| Crystal | Symmetry | System | measured | Method | Result |
|---|---|---|---|---|---|
| zinc-blende BP | F-43m | -1% uniaxial strain along [110] | BP (F-43m): smallest direct gap = 4.25 eV (film, photo- and electroreflectance) | HLE17 | calculated smallest direct gap 3.912 eV |
| ScCu2GaO4 | P-3m1 | at 8 GPa | - | GGA-PBEsol | calculated smallest direct gap 1.817 eV |
| La6 Mo1 O12 | R-3 | +1.5% biaxial strain parallel to (10-10) | - | HSE | calculated smallest direct gap 3.774 eV |
| H3 Li2 Rb1 | Immm | - | - | LDA | calculated smallest direct gap 3.558 eV |
| Cd1 Cs1 F6 Sc1 | P312 | - | - | HSE | calculated smallest direct gap 7.303 eV; shear modulus (Hill average) 10.13 GPa; Young's modulus (Hill average) 26.94 GPa; elastic constant C11 57.97 GPa; elastic constant C12 35.17 GPa; elastic constant C13 14.81 GPa |
| Cl4 Hg1 Ti2 | C2/m | under 0.5 GPa pressure | - | HSE06+D3(BJ) | calculated smallest direct gap 0.910 eV |
| CuAlS2 (copper aluminum disulfide) | P6_3/mmc | -1.2% strain applied along the [11-20] axis | unstrained CuAlS2 (I-42d): band gap = 3.5 eV (optical absorption and thermoreflectance) | r2SCAN+D3(BJ)-ATM | calculated smallest direct gap 1.903 eV |
| Al1 As1 Ga1 P1 | R3m | -2% strain applied along the [0001] axis | - | HSE | calculated smallest direct gap 1.951 eV; energy relative to the unstrained cell 4.326 meV/atom; uniaxial stress, positive in tension -2.986 GPa |